DFT results

At the PET-MAD-S 1.6 (machine-learned potential) level, BGaPSb (space group P3m1) (+0.8% biaxial strain in the (10-10) plane) (remark: without LO-TO splitting) shows a highest optical phonon frequency at Γ of 661 cm^-1. According to DFT-PBEsol, LiInW2O8 (lithium indium tungstate) (space group C2/c) has a cell parameter a of 9.596 Å, a cell parameter along the b axis of 11.65 Å, a lattice parameter c of 4.959 Å, a density of 7.401 g/cm³, an average distance from each atom to its closest neighbor of 1.888 Å and a cell angle beta (conventional cell) of 91.06 °. Measurements on it find a = 9.581, b = 11.591, c = 4.957 Å (293 K, powder X-ray diffraction, on the paper's own axes) and a density of 7.42 g/cm³ (X-ray density, X-ray diffraction). According to PET-MAD-S 1.6+D3(BJ) (machine-learned potential), a freestanding sheet of CdI2 (cadmium(II) iodide) (-0.8% biaxial strain in its plane) has a strain energy of 0.741 meV per atom and a mean in-plane 2D stress (positive = tensile) of -0.292 N/m. At the DFT-PBE level, AgAl2Cu (space group P2/m) (+2.4% biaxial strain in the (001) plane) (remark: without LO-TO splitting) shows a highest optical phonon frequency at Γ of 335 cm^-1. According to DFT-PBEsol, perovskite potassium magnesium trifluoride has an average volume per atom of 13 A^3/atom. In the lab, it shows a volume of 12.67 Å³/atom (diffraction). At the PBE+D3 level, In3Sr (space group P63/mmc) shows an average volume per atom of 29 A^3/atom. According to revPBE, InO3Sc (space group R32) (+2% biaxial strain in the (0001) plane) has a harmonic average of the effective mass of holes over crystal directions of 3.073 m_e. At the DFT (r2SCAN) level, BiCoO6V (space group P42nm) shows a magnetization M of 0.5 μ_B/atom. At the DFT-PBE level, GeSi2O6 (space group C222) (+1% uniaxial strain along [010]) shows a longest Ge bond length in the first coordination shell of 1.745 Å and a mean transverse normal strain of -0.320 %. According to MACE-MPA-0 (machine-learned potential), HfNbP2 (space group P-6m2) (-0.75% uniaxial strain along [1-100]) has a strain energy of 0.298 meV per atom and a σ_uniaxial (tensile > 0) of -0.783 GPa. According to PW91, Nb2SSi (space group Imm2) (remark: doubtful) has a D(E) averaged from about 0.2 eV below to about 0.2 eV above EF of 0.192 states/eV per atom. According to PBE+D3(BJ), InTe (space group C2/m) (at 1.5 GPa) has an average volume per atom of 29 A^3/atom. When InTe (Fm-3m) at ambient pressure is measured, the volume is 29.22 Å³/atom (diffraction). According to DFT (LDA), FeS4Ti2 (space group C2/m) (+3% biaxial strain in the (001) plane, other dimensions held) has a strain energy of 24.89 meV per atom and a half-trace of the in-plane stress tensor (compression negative) of 8.562 GPa. At the DFT-PBE level, orthorhombic MgSiN2 (space group Pna21) (+0.8% biaxial strain in the (001) plane) shows a cell parameter a of 5.351 Å, a cell parameter along the b axis of 6.547 Å, a lattice parameter c of 5.005 Å, a density of 3.046 g/cm³, an average distance from each atom to its closest neighbor of 1.841 Å and a shortest Mg nearest-neighbour distance of 2.089 Å. In the lab, MgSiN2 (Pna21) shows a = 5.272, b = 6.473, c = 4.986 Å (300 K, time-of-flight neutron powder diffraction, on the paper's own axes). In the lab, unstrained MgSiN2 (Pna21) shows a density of 3.12 g/cm³ (X-ray density, X-ray powder diffraction). At the MACE-MPA-0 (machine-learned potential) level, ilmenite CoMnO3 (-0.8% biaxial strain in the (0001) plane) (remark: not the ground state) shows a strain energy of 1.267 meV per atom and a half-trace of the in-plane stress tensor (compression negative) of -2.460 GPa. At the PET-OMAD-S+D3(BJ) (machine-learned potential) level, AlAsIn2Sb2 (space group Imm2) (+1.2% biaxial strain in the (100) plane) shows an average volume per atom of 30 A^3/atom.